Simulation summary

formula	space group	system	functional	atomic volume [Å^3/atom]	measured
ordered Mg0.5Zn0.5O	P4/mmm	uniaxial strain ∥ [100]: -4.5%	rigid-ion Morse (force field)	9.1	-
NbPS	Immm	uniaxial strain ∥ [100]: +0.5%	MACE-MPA-0 (machine-learned potential)	16.3	unstrained NbPS (Immm): volume 16.08 Å³/atom (diffraction)
CrW2CN2	Amm2	-0.5% uniaxial strain along [100]	GGA-PBEsol	9.5	-
SrCaGaSbO6	I-4	-	GGA-PBEsol	11.9	-
In2GaP3	Cm	biaxial ε∥ = -1.5%, (001) plane	LDA	22.5	-
Ti2TaW3	P3m1	biaxial ε∥ = +1.6%, (0001) plane	PET-OMat-S (machine-learned potential)	16.8	-
TiGe	R-3m	-	r²SCAN	16.2	-
PbRuO3	Pm-3m	-	SevenNet-0 (machine-learned potential)	12.8	-